Experiment gives unstrained Si (diamond cubic, Fd-3m) a highest zone-centre phonon of 520 cm⁻¹ (single crystal, micro-Raman). β-tin silicon (I4₁/amd) (ε_[110] = +2.4%, uniaxial) was studied in RPBE (remark: without LO-TO splitting), where its top zone-centre optical mode equals 306 cm⁻¹. Ni₆CoMn (R-3m) was studied in SCAN, where its calculated electronic band gap equals 0.00 eV. Sn₂NiCuAg₄ (Pmm2) was studied in PW91 (remark: doubtful: it includes the strain energy of another functional's geometry), where its formation enthalpy equals 0.04 eV/atom. In the lab, unstrained BP (cubic, F-43m) shows a = 4.54 Å and a density of 2.9 g/cm³ (298 K). zincblende boron phosphide (ε_biax = -4.5% in the (111) plane) was studied in GGA-PBEsol, where its lattice parameter along the a axis equals 4.403 Å, its crystallographic density D_x equals 3.259 g/cm3, its mean NN distance equals 1.893 Å, its shortest center-to-vertex distance in the B coordination polyhedron equals 1.893 Å, its first-shell B bond distance (max.) equals 1.947 Å and its ε_zz (z normal to the (111) plane) equals 1.050 %. Within DFT-LDA, MnCaSO₂ (P4/mmm) (pressure: 2 GPa) is found to have a magnetic moment per atom of 0.00 Bohr magnetons per atom. ReMoSe₄ (P-6m2) (cell parameters taken from MoReS₄) was studied in vdW-DF, where its N(E) within ~0.2 eV of E_F equals 0.450 states/eV per atom. Within GGA-PBEsol, ordered Sc₀.₅Al₀.₅N (P-3m1) is found to have a calculated electronic band gap of 0.21 eV. ordered Ga₀.₇₅Al₀.₂₅As (P3m1) was studied in PET-OMAD-S (machine-learned potential) (remark: without LO-TO splitting), where its top zone-centre optical mode equals 357 cm⁻¹. Hf₃S₃Te₂Se (P31m) (ε_[11-20] = -2%, uniaxial) was studied in PBE+D3(BJ) (remark: doubtful), where its N(E) within ~0.2 eV of E_F equals 0.137 states/eV per atom. Within rev-vdW-DF2, AlGaB₂P₄ (Pmm2) (remark: doubtful) is found to have a N(E) within ~0.2 eV of E_F of 0.327 states/eV per atom. SnCdSb₂ (R3m) was studied in GGA-PBE, where its lowest optical phonon frequency at Γ (imaginary shown as negative) equals 31.26 cm⁻¹. Ni₅PtMn₂ (P4/mmm) was studied in r²SCAN (remark: doubtful: it includes the strain energy of another functional's geometry), where its formation enthalpy equals -0.27 eV/atom. CuNiCo₃ (R3m) (ε_[0001] = +0.8%, uniaxial) was studied in EAM (force field), where its V/N equals 11.3 A^3/atom. WSSe (P-6m2) was studied in optB88-vdW, where its V/N equals 19.9 A^3/atom. cesium hexafluorostannate (Cs₂SnF₆) (Fm-3m) was studied in GGA-PBEsol, where its Poisson's ratio (Hill) equals 0.323, its isotropic aggregate V_P equals 2.236 km/s, its aggregate shear-wave velocity V_S equals 1.143 km/s and its θ_D from elastic constants equals 137.6 K. Within GGA-PBE, SnPdZr (F-43m) (remark: doubtful: the cell isn't fully relaxed) is found to have a bulk modulus K of 120 GPa. In experiments on ScAlO3 (Pnma) at ambient pressure, the volume is 9.30 Å³/atom (293 K, diffraction). Within AM05, scandium aluminate (ScAlO₃) (R3c) (pressure: 4 GPa) is found to have a V/N of 9.6 A^3/atom. In the lab, CaTiO3 (Pnma) shows an electronic permittivity of 5.7 (single crystal, infrared reflectivity fit). In the lab, CaTiO3 (perovskite, Pnma) shows a refractive index of 2.34 (mean index). In the lab, CaTiO3 (perovskite, orthorhombic, Pnma) shows a size of the birefringence of 0.002 (single crystal, at 589 nm). Within GGA-PBEsol, calcium titanate (CaTiO₃) (R3m) is found to have a lowest optical phonon frequency at Γ (imaginary shown as negative) of 18.36 cm⁻¹, a one-third of the trace of the high-frequency dielectric tensor of 5.802, a long-wavelength refractive index n_∞ averaged over polarisation directions of 2.409 and a birefringence (n_e − n_o) of -0.079. AlRuLa₂O₆ (Fm-3m) was studied in GGA-PBEsol, where its formation enthalpy equals -2.74 eV/atom. Within GGA-PBEsol, ZnHg₅S₅Se (P2) (cell parameters taken from Cd₅ZnS₅Se) is found to have a mean NN distance of 2.446 Å and an average Hg-site bond length (4 nearest neighbors) of 2.550 Å. Experiment gives AgCrSe2 (R3m) an ordered moment of 2.55 μB (for Cr, powder neutron diffraction). Within r²SCAN, silver chromium diselenide (AgCrSe₂) (R-3m) is found to have a largest local spin magnetic moment μ_spin of 3.197 Bohr magnetons. Within r²SCAN, FeCu₃Sb₂ (P4mm) is found to have a magnetic moment per atom of 0.50 Bohr magnetons per atom. Within PBE0@PBE, In2SeS (P3m1) (at 3 GPa) is found to have a calculated direct gap E_g,dir of 1.983 eV. Within GGA-PBE, Ag₃AsSe₃ (R3c) (ε_biax = -3% in the (0001) plane) is found to have a reciprocal of the direction-averaged inverse hole effective mass of 0.536 m₀, a strain energy of 2.708 meV per atom and a mean biaxial stress (tension positive) of -0.575 GPa.